Calculated properties

At the r²SCAN level, ordered Ba0.25Sr0.75Ag (space group Pm) shows an atomic volume of 33 A^3/atom.
According to r2SCAN+U+rVV10, Ca2TiWO6 (space group P2_1/c) has a net spin moment of 0.0 μ_B/atom.
According to B3LYP, CaZn15Be16Se32 (space group I-4) has a formation enthalpy of -1.0 eV per atom.
According to r2SCAN+rVV10, Ge7MoTe16 (space group I-4) has a G of 12 GPa and a Young's modulus E of 30 GPa.
According to r2SCAN+rVV10, CaAl2Sb2O7 (space group R32) has a formation enthalpy of -2.5 eV per atom.
At the r2SCAN+rVV10 level, Li2Sn2Se3 (space group P2_1/c) shows a B0 of 23 GPa.
According to r2SCAN, against HSE06's band edges, the Ag_i defect in CaMgTi2O6 (space group R3) has a donor level below the CBM of 1.11 eV and a depth of the deepest CTL from the closest band edge of 1.91 eV.
At the r2SCAN+rVV10 level, Ba2Ni2Ga (space group R-3m) (remark: the magnetic order is undecided) shows a largest atomic magnetic moment of 0.07 μ_B, a Js of 0.08 T and a magnitude of the spin polarization at the Fermi level of 1 %.
According to a hydrogen-like model (on r2SCAN's band mass), the Si_Cu defect in Cu2HgIn2S5 (space group Cm) (remark: a hydrogen-like estimate) has a donor level below the CBM of 0.01 eV.
According to r²SCAN, a (10-10)-oriented Ta2Co3Si surface (space group P6_3/mmc) (slab: large) has a r²SCAN ΔE_ads(O) of -1.975 eV.
At the r2SCANh level, Bi15Sc16AlO48 (space group R3) shows a formation enthalpy of -2.6 eV per atom.
At the r2SCAN with spin-orbit coupling level, vacancy-ordered double perovskite caesium hafnium iodide shows a relative weight of the Rashba component in the r2SCAN conduction-band-edge spin texture of 0.00 % and a ΔE_valley (VBM, r2SCAN) of 0.000 meV.
According to r²SCAN, CoAl6Ge2 (space group P-62m) has a computed Eg of 0.0 eV.
According to r²SCAN, Zr3WN6 (space group Cmc2_1) has a total (electronic + ionic) dielectric constant of 25.
Measurements on NaReO4 (I41/a) find a density of 5.39 g/cm³. At the r2SCAN+rVV10 level, scheelite-type sodium perrhenate shows a theoretical density of 5.68 g/cc, a formation energy with respect to competing phases of -192 meV/atom and an energy of cohesion of 5.42 eV per atom.
According to r²SCAN, a (1 1 0)-oriented Ni2Co3O8 surface (space group Imm2) has a γ_surf of 0.9 J m-2.
According to r2SCAN+rVV10, BiRuSb14Te24 (space group Cm) has a net spin moment of 0.0 μ_B/atom.
According to r2SCAN+rVV10, rubidium tetracyanoplatinate(II) (space group Imma) has a net spin moment of 0.0 μ_B/atom.
According to r²SCAN, Sr15Ge16RuO48 (space group I4mm) has a theoretical density of 6.30 g/cc, a formation energy with respect to competing phases of 126 meV/atom, an energy of cohesion of 5.22 eV per atom and a DOS(EF) of 0.06 per eV per atom.
According to HSE, Ag4BeGe2S7 (space group Cc) has a formation enthalpy of -0.4 eV per atom.
Experiment gives La3SiBr3 (I4132) a volume of 32.08 Å³/atom (diffraction). At the r2SCAN+rVV10 level, La3SiBr3 (space group Pm-3m) shows an atomic volume of 32 A^3/atom.
According to r²SCAN, a neutral O vacancy in Ca3MoO6 (space group P21/c) (O-rich) has an E_f of 4.8 eV.
Experiment gives Ta2C (hexagonal) a band gap of 0 eV (metallic, no gap). According to r²SCAN, Ta2C (space group Pbcn) has a computed Eg of 0.0 eV.
According to revTPSS, MnNi4 (space group Cmmm) has a formation enthalpy of -0.1 eV per atom.
According to the study of a defect (r2SCAN, against HSE06's band edges), interstitial Br in BeCdGe2As4 (space group I-4) has an energy of formation of the defect with the Fermi energy at the gap centre, in the growth limit that favours it of 3.42 eV and an interstitial E_f at EF = Eg/2 (elemental chemical potential) of 2.03 eV.
At the the study of doping limits (r2SCAN+rVV10, against HSE06's band edges) level, rock-salt tin monotelluride (space group Fm-3m) shows a CBM energy minus n-type Fermi-level pinning energy of 0.33 eV.
At the r2SCAN+rVV10 level, SiTeS (space group C2/m) shows an atomic volume of 30 A^3/atom.
According to r2SCAN+rVV10, Ti5CuSn3 (space group P6_3/mcm) has a formation enthalpy of -0.4 eV per atom.
According to r²SCAN, a (0 1 0)-oriented AuIr7N16 surface (space group P1) has a γ_surf of 0.8 J m-2.
According to r2SCAN+rVV10, SnMo31S64 (space group P-6m2) has a net spin moment of 0.0 μ_B/atom.
At the the study of a defect (r2SCAN+rVV10, against HSE06's band edges) level, Ag on Cd's site in CdSnSbP (space group Cc) shows an energy of formation of the defect with the Fermi energy at the gap centre, in the growth limit that favours it of 0.67 eV.
At the r2SCAN+U level, LiFeGe2O6 (space group C2/c) shows a formation enthalpy of -1.9 eV per atom.